Cr2SeO5 [C2/m] / PBE+U / largest atomic spin magnetic moment 3.710 μB
Sc2Fe5CoB2 [P4/mbm] / DFT-PBE / largest atomic spin magnetic moment 1.810 μB
LiFeVF6 [P42nm] / PBE+U / largest atomic spin magnetic moment 3.790 μB
AgAuV2O4 [Ama2] / PBE+U / largest atomic spin magnetic moment 1.890 μB
ordered Cs0.5K0.5MnF4 [P4/n] / DFT-r2SCAN / largest atomic spin magnetic moment 3.780 μB
Fe2Ni3Zn [P4/mmm] / DFT-PBEsol / largest atomic spin magnetic moment 2.606 μB
spinel CdCr2Se4 / DFT-PBEsol / largest atomic spin magnetic moment 2.818 μB
BaFe2P2O8 [P-1] / PBE+U / largest atomic spin magnetic moment 3.740 μB; vs observed: BaFe2P2O8 (R-3): ordered moment = 5 μB (for Fe, powder neutron diffraction)
Cs4LiFeBr8 [P4/mmm], +4.5% (001) biaxial strain / DFT-PBEsol / largest atomic spin magnetic moment 2.568 μB / elastic strain energy 6.427 meV per atom / mean biaxial stress (tension positive) 0.562 GPa
cubic K2ReCl6 / PBE0@PBE / largest atomic spin magnetic moment 2.174 μB; vs observed: ordered moment = 2.7 μB (for Re, neutron diffraction)
Lu3Eu2Si3 [P63/mcm] / PBE+U / largest atomic spin magnetic moment 6.710 μB
olivine LiFeAsO4 [Pnma] / rev-vdW-DF2 / largest atomic spin magnetic moment 3.581 μB